{"compound": "Ba₂ErPO₆", "space_group": "Fm3̄m, No. 225", "method": "DFT (r2SCAN)", "V/N [A^3/atom]": 13}
{"compound": "YMnIrGe₂", "space_group": "F222, No. 22", "method": "PET-OMat-S (machine-learned potential)", "V/N [A^3/atom]": 18}
{"compound": "delafossite AgAlO2", "space_group": "R-3m", "method": "PET-MAD-S 1.6+D3(BJ) (machine-learned potential)", "V/N [A^3/atom]": 11, "experimental value": "AgAlO2 (P63/mmc): volume 11.09 Å³/atom (diffraction)"}
{"compound": "AlSn₃Cu₂", "space_group": "Fmm2, No. 42", "system": "-2.4% axial strain in the [010] direction", "method": "DFT (PBEsol)", "V/N [A^3/atom]": 19}